- ilmenite-type ZnSiO3: rigid-ion Morse (force field) volume 9.1 Å³/atom; vs experiment: ZnSiO3 (C2/c): volume 11.05 Å³/atom (diffraction)
- ZrNb2N3 in Immm, in the TaNb2N3 lattice: WC density of states within about 0.2 eV of the Fermi level 0.382 states/eV per atom
- Sn2ZrTiO6 in P4/mmm: GGA-PBEsol energy of formation -2.35 eV/atom
- Pb3ZrTi2O9 in P4mm: HSE calculated smallest direct gap 3.341 eV
- C15 HfCo2, spin-unpolarized: GGA-PBEsol density of states within about 0.2 eV of the Fermi level 1.423 states/eV per atom
- 10H-SiC in P3m1, at 10 GPa: PBE0@PBE calculated smallest direct gap 4.828 eV; vs experiment: SiC (cubic, F-43m) at ambient pressure: smallest direct gap 6.0 eV (300 K)
- GaInSb2 in P3m1: SevenNet-0 (machine-learned potential) energy of formation -0.12 eV/atom
- AlB2N3 in Cm: vdW-DF-cx energy of formation -1.15 eV/atom
- HfPtTe4 in P2/m, at 4 GPa: optB88-vdW density of states within about 0.2 eV of the Fermi level 0.397 states/eV per atom
- WSbBr in P-6m2, in the WAsBr lattice: rev-vdW-DF2 density of states within about 0.2 eV of the Fermi level 0.713 states/eV per atom
- CoAl7 in Pmmm: GGA-PBEsol volume 14.7 Å³/atom
- D022 TiAl3 in I4/mmm, +3% biaxial strain in the (001) plane, other dimensions held: MACE-MPA-0 (machine-learned potential) energy relative to the unstrained cell 24.43 meV/atom, mean in-plane stress, positive in tension 7.656 GPa
- TiPt3S6Se2 in P3m1, biaxial ε∥ = +1.2%, (0001) plane: GFN1-xTB (tight binding) density of states within about 0.4 eV of the Fermi level 0.606 states/eV per atom, energy relative to the unstrained cell 1.368 meV/atom, mean in-plane stress, positive in tension 1.165 GPa
- MnPtBi in P4_2/mmc: rev-vdW-DF2 density of states within about 0.2 eV of the Fermi level 0.521 states/eV per atom, spin polarisation near the Fermi level -22.16 %, largest spin moment on one atom 4.022 μB
- MnPd3B2C2 in P-6m2: GGA-PBE (remark: doubtful: it includes the strain energy of another functional's geometry) energy of formation 0.50 eV/atom
- VTiSi in F-43m: SevenNet-l3i5 (machine-learned potential) volume 17.6 Å³/atom
- CuGaOTe in P3m1, at 1.5 GPa: GGA-PBE volume 19.1 Å³/atom
- KTaF6 in P4_2/mcm: GGA-PBEsol energy of formation -3.26 eV/atom
- Pt2TiCu9 in P4/mmm, in the Pt2NiCu9 lattice: GGA-PBEsol density of states within about 0.4 eV of the Fermi level 0.593 states/eV per atom
- MoSn3S8 in R-3m, -1.2% biaxial strain in the (11-20) plane: RPBE (remark: doubtful: the run may have ended in a false, metastable or unconverged electronic or spin state) net moment 0.00 μB/atom
- HfZrO4 in I41/a, +1.6% uniaxial strain along [001]: optB88-vdW (remark: doubtful) hole mass (harmonic mean over directions) 1.302 m_e
- TaSi2 in P6/mmm: PET-OMAD-S (machine-learned potential) volume 14.5 Å³/atom; vs experiment: TaSi2 (P6422): volume 14.47 Å³/atom (diffraction)
- CdZnTe2 in P3m1: r²SCAN calculated smallest direct gap 1.417 eV
- PtAu in P-6m2: GGA-PBEsol volume 16.0 Å³/atom